DFT results

Compound; Space group; Functional; Theoretical minimum direct energy gap [eV]; experiment
CdGaCrF5; No. 47; r²SCAN+U; 2.71; -
Cs3NbF8; No. 121; HSE06; 6.16; -
BaCu2Te2; No. 62; r²SCAN+rVV10; 0.74; -
GdAlO3; R-3c; HSE06; 6.57; GdAlO3 (Pnma): optical gap 7.08 eV (host exciton energy)
Th2Se3S; P21/m; HSE06; 1.16; -
Li3CuCl4; No. 121; HSE06; 4.69; -
TaO(AsO4); No. 5; HSE06; 5.59; -
NaHfI5; No. 12; r²SCAN; 2.35; -
NaPt2Se3; No. 164; HSE06; 1.53; -
LiLaP2Se6; R3; HSE06; 2.83; -
beta-Li3PO4; -; HSE06; 8.12; Li3PO4 (γ, Pnma): band gap 8.0 eV (single crystal)
VWO4; C2/m; r²SCAN+U; 0.94; -
KBiPtHfO6; No. 146; HSE06; 3.56; -
alpha-CsSb; No. 19; HSE06; 1.09; band gap 0.8 eV
BaSiO3; No. 62; HSE06; 5.81; -
LiMgVF7; No. 1; r²SCAN+U; 1.18; -